Computed values

As measured, K3Mo2Cl9 (P63/m) has a volume of 25.91 Å³/atom (diffraction). r²SCAN predicts that potassium nonachlorodimolybdate(III) (K3Mo2Cl9) (R3) has an average volume per atom of 27 Å3/atom.
r²SCAN gives MnNiBe (P63/mmc) an average volume per atom of 10 Å3/atom.
r²SCAN gives KBaAs (P6_3/mmc) an average volume per atom of 33 Å3/atom.
PBE gives Lu4O4SeS (P2/c) an average volume per atom of 16 Å3/atom.